Simulation summary

Formula	Space group	System	Theory	Remark	Result	observed
ordered Ba0.5Sr0.5TiO3	Fm-3m, No. 225	-0.8% axial strain in the [001] direction	DFT-PBE	-	crystallographic density D_x 5.489 g/cc; mean nearest-neighbour (NN) spacing 2.151 Å; shortest O nearest-neighbour distance 1.976 Å; longest O bond length in the first coordination shell 1.997 Å; ⟨ε_⊥⟩ 0.206 %	-
PbSnHfTiO6	F-43m	-	DFT-PBEsol	-	crystallographic density D_x 8.390 g/cc; mean nearest-neighbour (NN) spacing 2.136 Å; a 8.006 Å; average distance from the Pb site to its 12 nearest neighbors 2.831 Å	-
K2NaInAs2	Ibam	-	DFT-PBE	-	crystallographic density D_x 3.343 g/cc; mean nearest-neighbour (NN) spacing 3.033 Å; a 6.826 Å; cell parameter along the b axis 15.52 Å; lattice constant c 6.860 Å; average distance from the In site to its 4 nearest neighbors 2.764 Å	a = 6.771, b = 15.288, c = 6.783 Å (diffraction, on the paper's own axes); K2NaInAs2 (orthorhombic): density 3.461 g/cm³ (calculated from X-ray cell)
KMg7	P-6m2, No. 187	-	DFT-PBEsol	-	crystallographic density D_x 1.673 g/cc; mean nearest-neighbour (NN) spacing 3.227 Å; a 6.733 Å; lattice constant c 5.292 Å; average distance from the K site to its 12 nearest neighbors 3.363 Å	-
B2 AlCo	Pm-3m, No. 221	-	DFT-PBE	-	crystallographic density D_x 6.156 g/cc; mean nearest-neighbour (NN) spacing 2.469 Å; a 2.851 Å; average distance from the Al site to its 8 nearest neighbors 2.469 Å	density 6.14 g/cm³ (B2, from lattice parameters), a = 2.855 Å (CsCl type)
Cd2MgS3	P3m1, No. 156	-	DFT-PBEsol	-	crystallographic density D_x 3.977 g/cc; mean nearest-neighbour (NN) spacing 2.484 Å; a 4.086 Å; lattice constant c 9.974 Å; average distance from the Mg site to its 4 nearest neighbors 2.462 Å	-
cubic PdSe2	-	(010) biaxial strain, ε = -1.5%	r²SCAN+rVV10	-	crystallographic density D_x 7.247 g/cc; mean nearest-neighbour (NN) spacing 2.449 Å; shortest Se nearest-neighbour distance 2.394 Å; longest Se bond length in the first coordination shell 2.723 Å; lattice strain Δd/d_0 of the (010) planes 4.186 %	unstrained PdSe2 (distorted pyrite-type orthorhombic, Pbca): density 6.77 g/cm³
V2WCN2	Pm, No. 6	-	DFT-r2SCAN	-	crystallographic density D_x 9.022 g/cc; mean nearest-neighbour (NN) spacing 1.960 Å; a 4.958 Å; cell parameter along the b axis 2.767 Å; lattice constant c 5.023 Å; cell angle beta (conventional cell) 119.5 deg	-
AuAsSn2O6	Pmm2, No. 25	-	DFT-PBE	doubtful	crystallographic density D_x 7.053 g/cc; a 4.061 Å; cell parameter along the b axis 8.905 Å; lattice constant c 3.941 Å	-
Cd6S3Se2Te	P4/mmm	-	DFT-PBE	-	crystallographic density D_x 6.286 g/cc; mean nearest-neighbour (NN) spacing 2.791 Å; a 4.037 Å; lattice constant c 17.12 Å; average distance from the Cd site to its 6 nearest neighbors 2.854 Å	-
VP2	C2/m, No. 12	-	DFT-PBEsol	-	crystallographic density D_x 4.714 g/cc; mean nearest-neighbour (NN) spacing 2.355 Å; a 8.380 Å; cell parameter along the b axis 3.064 Å; lattice constant c 7.095 Å; cell angle beta (conventional cell) 119.2 deg	density 4.557 g/cm³ (X-ray), a = 8.463, b = 3.105, c = 7.169 Å (Rietveld refinement of powder XRD, on the paper's own axes)
PbSn	R-3m, No. 166	initial space group R3m	DFT-r2SCAN	-	crystallographic density D_x 8.735 g/cc; mean nearest-neighbour (NN) spacing 3.147 Å; a 4.299 Å; shortest Pb nearest-neighbor distance 3.147 Å	-
Ca2TiSnO6	P4/mmm, No. 123	-	DFT-PBEsol	-	crystallographic density D_x 4.668 g/cc; mean nearest-neighbour (NN) spacing 2.095 Å; a 3.940 Å; lattice constant c 7.851 Å; average distance from the Ca site to its 12 nearest neighbors 2.784 Å	-
Ge3Cd3STe5	Pmmm	-	DFT-PBE	-	crystallographic density D_x 6.380 g/cc; mean nearest-neighbour (NN) spacing 2.933 Å; a 4.213 Å; cell parameter along the b axis 5.946 Å; lattice constant c 12.73 Å; average distance from the Ge site to its 6 nearest neighbors 2.985 Å	-
ordered Mg0.5Zn0.5O	P4/mmm, No. 123	-	DFT-PBEsol	-	crystallographic density D_x 5.283 g/cc; mean nearest-neighbour (NN) spacing 2.119 Å	-
zinc-blende FeO	F-43m	-	DFT-PBEsol	not the ground state	crystallographic density D_x 5.095 g/cc; mean nearest-neighbour (NN) spacing 1.966 Å; a 4.541 Å; average distance from the Fe site to its 4 nearest neighbors 1.966 Å	FeO (wüstite, NaCl type, Fm-3m): density 5.7 g/cm³ (iron-deficient Fe1-xO)
Mn3Co	Cmmm, No. 65	-	DFT (LDA)	-	crystallographic density D_x 9.122 g/cc; mean nearest-neighbour (NN) spacing 2.355 Å; a 2.660 Å; cell parameter along the b axis 3.904 Å; lattice constant c 7.844 Å; average distance from the Mn site to its 8 nearest neighbors 2.363 Å	-
Hf2PbSiO8	I-4m2, No. 119	-	DFT-PBEsol	-	crystallographic density D_x 8.186 g/cc; mean nearest-neighbour (NN) spacing 1.879 Å; a 6.714 Å; lattice constant c 6.483 Å; average distance from the Pb site to its 4 nearest neighbors 2.007 Å	-
Sr2PbZrO6	Fm-3m, No. 225	-	DFT-r2SCAN	-	crystallographic density D_x 6.439 g/cc; mean nearest-neighbour (NN) spacing 2.248 Å; a 8.376 Å; average distance from the Pb site to its 6 nearest neighbors 2.126 Å	-
LaPbAlNbO6	P42/mmc, No. 131	-	DFT-r2SCAN	-	crystallographic density D_x 7.680 g/cc; mean nearest-neighbour (NN) spacing 2.093 Å; a 5.517 Å; lattice constant c 7.984 Å	-
SbB3N4	Imm2	-	PBE+D3(BJ)	-	crystallographic density D_x 3.342 g/cc; mean nearest-neighbour (NN) spacing 1.480 Å; a 2.637 Å; cell parameter along the b axis 12.88 Å; lattice constant c 6.150 Å; average distance from the Sb site to its 3 nearest neighbors 2.234 Å	-
V3WC4	Pm-3m	-	DFT-PBEsol	-	crystallographic density D_x 8.699 g/cc; mean nearest-neighbour (NN) spacing 2.094 Å; a 4.188 Å; average distance from the V site to its 6 nearest neighbors 2.094 Å	-
Zr4CoCu	I422, No. 97	-	DFT-PBE	-	crystallographic density D_x 7.242 g/cc; mean nearest-neighbour (NN) spacing 2.721 Å; a 6.537 Å; lattice constant c 5.231 Å; average distance from the Cu site to its 10 nearest neighbors 2.742 Å	-
PbLaFe2O6	R32, No. 155	-	DFT-PBEsol	-	crystallographic density D_x 8.242 g/cc; mean nearest-neighbour (NN) spacing 2.043 Å; a 5.415 Å; lattice constant c 13.18 Å; average distance from the Pb site to its 12 nearest neighbors 2.705 Å	-